DFT results

| Formula | Space group | System | Method | Remark | Result | measured |
|---|---|---|---|---|---|---|
| C₄H₂N₂O₄ | P2₁/c | at 6 GPa | r²SCAN+D3(BJ) | - | lowest optical phonon frequency at Γ (imaginary shown as negative) 108.0 cm⁻¹ | - |
| AlCsS₂ | C2/c | -1.5% uniaxial strain along [010] | PBE0-1/3 | - | calculated smallest valence-to-conduction band gap at the same k-point 5.843 eV | - |
| SrSnS3 | Pm-3m | - | HSE06 | - | calculated E_gap 0.00 eV | - |
| RuI₃ | P3̄1m | - | r²SCAN+rVV10 | - | elastic stiffness coefficient c13 4.83 GPa; elastic stiffness coefficient c33 21.09 GPa; elastic stiffness coefficient c44 3.87 GPa; maximum atom-resolved spin moment 0.630 μ_B; Poisson's ratio (Voigt–Reuss–Hill average) 0.268 | - |
| MgSrSi₄ | P6/mmm | - | PBEsol | - | formation energy -0.15 eV/atom | - |
| AlNi₆Mo₅ | Immm | - | BLYP | - | DOS near E_F (about ±0.4 eV) 0.938 states/eV per atom | - |
| ZrSeTe | P1̄ | - | rev-vdW-DF2 | - | crystallographic density D_x 5.943 g/cc; mean NN distance 2.758 angstrom; cell length a 3.848 angstrom; unit-cell edge length b 6.673 angstrom; lattice constant c 7.461 angstrom; mean bond length between the Zr site and its 9 nearest neighbours 3.126 angstrom | - |
| MnZnGe | P4/nmm | - | PBEsol | not the ground state | formation energy -0.08 eV/atom | - |
| Pb₇S₂Se₂Te₃ | C2/m | - | r2SCAN | doubtful | electron band mass 0.17 m0 | - |
| InGaPSb | R3m | +3% uniaxial strain along [11-20] | SevenNet-l3i5+D3(BJ) (machine-learned potential) | - | mean atomic volume 27.3 Å³ per atom | - |
| Sc3BN4 | Imm2 | - | r2SCAN | - | reciprocal of the direction-averaged inverse hole effective mass 0.763 m0 | - |
| CoRuTa₂ | P4/mmm | at 8 GPa | PBEsol | - | cell length a 3.038 angstrom; lattice constant c 6.198 angstrom; crystallographic density D_x 15.15 g/cc; mean NN distance 2.626 angstrom; minimum first-shell coordination distance d_min of Ru 2.697 angstrom; maximum distance from Ru to its first-shell neighbors 3.099 angstrom | - |
| InSr₈N₄ | R3̄m | - | PBEsol | - | mean atomic volume 30.3 Å³ per atom | - |
| Cr₂P | Fm3̄m | - | OFR2 | - | DOS near E_F (about ±0.4 eV) 1.093 states/eV per atom; spin polarization near the Fermi level 59.31 %; maximum atom-resolved spin moment 1.856 μ_B | - |
| Al₂In₅As₃Sb₄ | R3m | on the lattice of Ga5Al2As3Sb4 | HSE06 | - | calculated E_gap 0.54 eV | - |
| rhombohedral In₂O₃ | - | +1.5% shear strain between [0001] and [1-100] | r2SCAN | doubtful: the differences between the cells may be largely numerical noise or rounding | electron band mass 0.19 m0 | unstrained In2O3 (Ia-3): electron mass 0.3 m_e (density-of-states) |
| CrWSe₆ | P4/nmm | - | PBEsol | - | mean atomic volume 30.8 Å³ per atom | - |
| BiSbSeTe₂ | - | freestanding sheet | PET-OMAD-S (machine-learned potential) | - | average in-plane Young's modulus of the sheet 43.12 N/m | - |
| cubic CaSiO₃ perovskite | - | -1.5% biaxial strain in the (001) plane | LDA | - | electron band mass 0.41 m0 | - |
| Hg₃SeTe₂ | Cm | Cm order | r2SCAN | - | mean atomic volume 33.6 Å³ per atom | - |
| MnSe₂ | P3̄m1 | spins 120° spiral | LDA | doubtful | energy difference ΔE with respect to the FM-initialised solution 15.58 meV per Mn atom | - |
| urea phase IV (CH₄N₂O) | - | - | rVV10 | - | calculated smallest valence-to-conduction band gap at the same k-point 5.056 eV | - |
| Ni₄Rh | I4/mmm | - | SevenNet-l3i5 (machine-learned potential) | - | compression modulus 206 GPa | - |
| C₁₃H₁₀N₄O₅ | C2 | - | r²SCAN+D3(BJ)-ATM | - | mean atomic volume 9.6 Å³ per atom | volume 9.89 Å³/atom (120 K, diffraction) |